DFT results

Rb3DyV2O8 (P-3m1) was studied in HSE (remark: 4f levels left out), where its calculated energy band gap equals 4.98 eV.
Within r²SCAN+rVV10, NiPt2Se6 (C2/m) is found to have a modulus of elasticity in shear of 20.5 GPa, an E-modulus of 52.6 GPa, a Poisson's coefficient ν of 0.28, a theoretical density of 7.86 g/cm3, a modulus of hydrostatic compression of 26.8 GPa and an A^U of 7.3.
Within r²SCAN+rVV10 shifted to the HSE06 gap, Cs2Cd3SiAs4 (C222) is found to have a refractive index for 589 nm light polarised parallel to the a-axis of 4.01, a refractive index n along [010] at λ = 589 nm of 3.06 and an index of refraction for c-polarized light (589 nm) of 3.95.
Pt6CdSn (P4/mmm) was studied in r²SCAN, where its ⟨V_Bader⟩(Pt) equals 17.2 Å3, its ⟨V_Bader⟩(Cd) equals 13.0 Å3 and its ⟨V_Bader⟩(Sn) equals 13.3 Å3.
alpha-thorium chloride was studied in r²SCAN+rVV10, where its ΔHf equals -2.59 eV per atom. Experimentally, it has a formation enthalpy of -1186.8 kJ/mol (tetragonal, 298 K).
CoGeS (P21) was studied in HSE, where its calculated minimum vertical gap between the valence and conduction bands equals 1.01 eV and its calculated band gap in the presence of spin-orbit coupling equals 0.94 eV.
Dy3Co11B4 (P6/mmm) was studied in r²SCAN, where its mean Bader effective charge QB of Dy equals 1.52 e, its mean Bader effective charge QB of Co equals -0.23 e and its mean Bader effective charge QB of B equals -0.50 e.
Ti2NbGa (Cmcm) was studied in r²SCAN, where its interband ε2 averaged over 800–2500 nm equals 48.
Cd3(CO3)(SeO3)(OH)2 (Pnma) was studied in r²SCAN+rVV10, where its EFG Vzz (Se) equals -34.9 ×10²¹ V/m² and its EFG asymmetry parameter η at the Se site equals 0.04.
La4NiPt2 (C2/m) was studied in r²SCAN, where its La-5d N(EF) per eV per La atom equals 0.77, its La-4f N(EF) per eV per La atom equals 0.083, its Ni-3d N(EF) per eV per Ni atom equals 0.25 and its Pt-5d N(EF) per eV per Pt atom equals 0.071.
ErCo2Si2 (I4/mmm) was studied in r²SCAN, where its EFG Vzz (Co) equals -3.56 ×10²¹ V/m², its EFG asymmetry parameter η at the Co site equals 0.00, its modulus of the cobalt nuclear quadrupole coupling e²Qq/h equals 36.2 MHz, its max. NQR freq. (Co) equals 7.76 MHz, its EFG Vzz (Si) equals 1.84 ×10²¹ V/m² and its EFG asymmetry parameter η at the Si site equals 0.00.
Within r²SCAN, Ca3Pd2Ag (Cmmm) is found to have a modulus of elasticity in shear of 24.6 GPa, an E-modulus of 64.1 GPa, a Poisson's coefficient ν of 0.30, a theoretical density of 5.39 g/cm3, a modulus of hydrostatic compression of 53.9 GPa and an A^U of 0.03.
La2Ni3CuSi4 (P-4m2) was studied in r²SCAN, where its L* equals 71, its CIE a* equals 1, its b* equals 0.00 and its chroma C* equals 1.
NiNTe (P21/c) was studied in r²SCAN+rVV10, where its real permittivity ε′ at 633 nm equals 1.8 and its ε2 at 633 nm equals 7.2.
Within r²SCAN, ReBe22 (Fd-3m) is found to have a bulk elastic modulus of 141 GPa. Experiment gives ReBe22 (Fd-3m) a bulk modulus of 155 GPa (cubic ZrZn22 type, powder, 300 K, high-pressure synchrotron x-ray diffraction).
HfSbAs (P4/nmm) was studied in r²SCAN, where its modulus of elasticity in shear equals 49.5 GPa, its E-modulus equals 128 GPa, its Poisson's coefficient ν equals 0.30, its theoretical density equals 9.80 g/cm3, its modulus of hydrostatic compression equals 106 GPa and its A^U equals 0.82.
Within r²SCAN, TlIn4S5Br (P21/m) is found to have a Tl 6s orbital occupancy per atom of 1.9, an occupied Tl 6s band centre relative to the VBM of -4.16 eV, a Tl 6p orbital occupancy per atom of 0.8, an In 5s orbital occupancy per atom of 1.0, an occupied In 5s band centre relative to the VBM of -5.53 eV and an In 5p orbital occupancy per atom of 1.5.
TaNb2Pd (Cmmm) was studied in r²SCAN, where its hyperbolic spectral bandwidth Δ(ħω) equals 0.00 eV and its interband ε2 averaged over 800–2500 nm equals 55.
Zr5Pt3 (P63/mcm) was studied in r²SCAN, where its closest Zr–Zr contact distance equals 2.69 Å and its Zr–Pt nearest-neighbor distance equals 2.87 Å.
Within r²SCAN, Y4NiGa (P21/m) is found to have a mean Bader effective charge QB of Y of 1.20 e, a mean Bader effective charge QB of Ni of -2.50 e and a mean Bader effective charge QB of Ga of -2.31 e.
Within r²SCAN+rVV10, Cs2OsBr5Cl (I4mm) is found to have a conduction-band density-of-states effective mass of 12 mₑ, an electron effective density of states (Nc) at room temperature of 1e+21 cm⁻³, a splitting between the lowest CB and the next like-spin CB of 0.00 eV, a mh* of 2.5 mₑ, a density-of-states mass md* for holes of 3.4 mₑ and a hole effective density of states (Nv) at room temperature of 1.6e+20 cm⁻³.
Within r²SCAN+rVV10, Sc4GeBiTe2 (P2/m) is found to have an elastic constant C44 of 56.2 GPa, an elastic constant C55 of 52.8 GPa, an elastic constant C66 of 44.3 GPa, an elastic constant C15 of -13.9 GPa, an elastic constant C25 of 14.8 GPa and an elastic constant C35 of -0.5 GPa.
Within r²SCAN, NaCaVO4 (Cmcm) is found to have a modulus of the calcium nuclear quadrupole coupling e²Qq/h of 1.61 MHz, a max. NQR freq. (Ca) of 0.345 MHz, an EFG Vzz (V) of 0.72 ×10²¹ V/m², an EFG asymmetry parameter η at the V site of 0.38, a modulus of the vanadium nuclear quadrupole coupling e²Qq/h of 0.902 MHz and a max. NQR freq. (V) of 0.190 MHz.
Within r²SCAN, thiospinel CuIr2S4 (Fd-3m) is found to have a σ_abs/V for a small spherical nanoparticle in water at λ = 400–700 nm of 7.5 μm²/μm³ and a σ_abs/V for a small spherical nanoparticle in water at λ = 700–1350 nm of 6.7 μm²/μm³.